Zr2InZn [P4/mmm] by HSE06 hybrid DFT → mean atomic volume 20.1 A^3/atom
Co5 Mn1 [#189] by DFT (PBEsol) (remark: doubtful) → enthalpy of formation 0.02 eV per atom
cubic perovskite SrSiO<sub>3</sub> by r2SCAN meta-GGA → mean atomic volume 9.8 A^3/atom [experiment: SrSiO3 (C2/c): volume = 14.92 Å³/atom (293 K, diffraction)]
As2 Bi1 Sb1 [#160], uniaxial strain ∥ [1-100]: +0.5% by rVV10 → N(E) within ~0.2 eV of E<sub>F</sub> 0.175 states/eV per atom, average v<sub>F</sub> 4.845 10⁵ m/s, elastic strain energy 0.133 meV per atom, σ (uniaxial, tension positive) 0.288 GPa
Mg1 Mn2 Se2 Te1 [#44] by DFT-LDA (remark: not the ground state; doubtful: the gap is so narrow that the bands may be inverted) → average electron effective mass 2.07 m0
Al2 La2 S1 [#166] by r2SCAN meta-GGA → enthalpy of formation -1.29 eV per atom
C1 N1 Ta4 [#164] by HSE06 hybrid DFT → calculated band-gap energy 0.00 eV
F6 K2 Pd1 [#164] by r2SCAN meta-GGA → enthalpy of formation -2.34 eV per atom [experiment: formation enthalpy = -2040 kJ/mol (at 298 K, by solution calorimetry)]
Ag1 Au2 Ca1 Zn2 [#164] by DFT-LDA (remark: without LO-TO splitting) → highest phonon wavenumber at q = 0 (without LO–TO splitting) 233 cm⁻¹
Sn2MgO2Cl2 [C2/m] by r2SCAN+rVV10 → enthalpy of formation -1.82 eV per atom
As1 P2 Se1 Y4 [#10], +1.5% (001) biaxial strain by rev-vdW-DF2 → N(E) within ~0.2 eV of E<sub>F</sub> 0.220 states/eV per atom, elastic strain energy 5.042 meV per atom, direction-averaged in-plane stress σ<sub>ip</sub> (positive for tension) 2.241 GPa
Cd1 Mg2 Se5 Zn2 [#119] by DFT-LDA → mean atomic volume 24.5 A^3/atom